Simulation summary

Q: What does DFT-PBEsol give for Hf2 Ru1 Zn1 (P4/mmm, tetragonal)?
A: The resistivity at 300 K is 25.1 μΩ cm.

Task: estimate the DFT-PBEsol result for Ga1 Hf2 Zr3 (P4/mmm, tetragonal).
Answer: resistivity at 300 K 50.2 μΩ cm

Task: estimate the DFT-r2SCAN result for Ba1 Sr1 Zn1 (F-43m, cubic).
Answer: resistivity at 300 K 131.9 μΩ cm

Q: What does DFT-PBEsol give for Al1 Pt1 Y1 (P-62m, hexagonal)?
A: The resistivity at 300 K is 45.0 μΩ cm.

Q: What does DFT-r2SCAN give for N3 Sc1 Zr2 (Immm, orthorhombic)?
A: The resistivity at 300 K is 13.4 μΩ cm.

Q: What does DFT-r2SCAN give for C3 Nb2 V2 (R3m, rhombohedral)?
A: The resistivity at 300 K is 85.9 μΩ cm.

Task: estimate the DFT-PBEsol result for Ag3 Mo2 Ru3 (Amm2, orthorhombic).
Answer: resistivity at 300 K 51.6 μΩ cm

Q: What does DFT-r2SCAN give for S3 Sb1 Y4 (Cmmm, orthorhombic)?
A: The resistivity at 300 K is 48.4 μΩ cm.

Task: estimate the DFT-PBEsol result for C2 Mo1 Nb2 Ta1 (P3m1, trigonal).
Answer: resistivity at 300 K 22.4 μΩ cm

Q: What does DFT-PBEsol give for B1 V1 (I4_1/amd, tetragonal)?
A: The resistivity at 300 K is 12.3 μΩ cm.
As measured, B1 V1 (CrB type, Cmcm) has a resistivity of 35 μΩ cm.

Q: What does DFT-r2SCAN give for C1 Ni1 Pt1 Y2 (P4/mmm, tetragonal)?
A: The resistivity at 300 K is 24.4 μΩ cm.

Q: What does DFT-PBEsol give for ZrTi3C4 (I4/mmm)?
A: The resistivity at 300 K is 17.1 μΩ cm.

Q: What does DFT-r2SCAN give for Sb1 Si1 Ta1 (P4/nmm, tetragonal)?
A: The resistivity at 300 K is 28.9 μΩ cm.

Q: What does DFT-PBEsol give for Ba1 Ge2 Li2 Mg2 (R-3m, rhombohedral) (remark: doubtful)?
A: The resistivity at 300 K is 71.8 μΩ cm.

Q: What does DFT-r2SCAN give for Sr2LaCu (P4mm)?
A: The resistivity at 300 K is 122.8 μΩ cm.

Q: What does DFT-PBEsol give for Mo1 Nb1 Si1 (Ima2, orthorhombic)?
A: The resistivity at 300 K is 39.0 μΩ cm.

Q: What does DFT-PBEsol give for As1 Ge1 Hf4 N2 (P-6m2, hexagonal) (same cell size and shape as Hf4AuGeN2)?
A: The resistivity at 300 K is 21.9 μΩ cm.

Q: What does DFT-PBEsol give for MgHfCuZn (F-43m) (remark: doubtful: two programs disagree under PBEsol)?
A: The resistivity at 300 K is 13.3 μΩ cm.

Q: What does DFT-r2SCAN give for Sc3PdGa5 (P-62m)?
A: The resistivity at 300 K is 29.2 μΩ cm.

Q: What does DFT-PBEsol give for Ag1 Al2 Au1 Ti2 (P-6m2, hexagonal)?
A: The resistivity at 300 K is 44.1 μΩ cm.

Task: estimate the DFT-PBEsol result for In1 Pt3 (Cmmm, orthorhombic).
Answer: resistivity at 300 K 13.4 μΩ cm

Q: What does DFT-r2SCAN give for delafossite PtCoO2 (applied [1-100]–[11-20] shear of +4.5%)?
A: The resistivity at 300 K is 3.9 μΩ cm.
Experimentally, unstrained PtCoO2 (delafossite 3R, R-3m) has a resistivity of 1.8 μΩ cm (single crystal, in the basal plane, 295 K, electrical transport).

Q: What does DFT-PBEsol give for Nb4AlSiN2 (P-6m2)?
A: The resistivity at 300 K is 58.9 μΩ cm.

Task: estimate the DFT-r2SCAN result for Mo3 Nb2 W4 (P-3m1, trigonal).
Answer: resistivity at 300 K 5.4 μΩ cm

Task: estimate the DFT-PBEsol result for Cd1 Si1 Sr1 (I-4m2, tetragonal) (same cell size and shape as SrAgSi).
Answer: resistivity at 300 K 58.2 μΩ cm

Q: What does DFT-r2SCAN give for Ag2 Cu4 La1 (I4/mmm, tetragonal)?
A: The resistivity at 300 K is 53.5 μΩ cm.

Task: estimate the DFT-r2SCAN result for Au1 Ir1 Zn1 Zr1 (I-4m2, tetragonal) (remark: doubtful).
Answer: resistivity at 300 K 52.6 μΩ cm

Q: What does DFT-PBEsol give for Ag1 Pt5 Si1 (P4/mmm, tetragonal)?
A: The resistivity at 300 K is 12.8 μΩ cm.

Q: What does DFT-r2SCAN give for Al1 Ga1 La1 (P-6m2, hexagonal)?
A: The resistivity at 300 K is 42.6 μΩ cm.

Q: What does DFT-r2SCAN give for B1 La1 N1 Pt1 (P4/nmm, tetragonal) (remark: doubtful)?
A: The resistivity at 300 K is 33.2 μΩ cm.

Q: What does DFT-PBEsol give for Ti2CoAl8 (P4/mmm) (on the lattice of Zr2CoAl8)?
A: The resistivity at 300 K is 23.4 μΩ cm.

Task: estimate the DFT-r2SCAN result for HfInSe (P4/nmm).
Answer: resistivity at 300 K 21.9 μΩ cm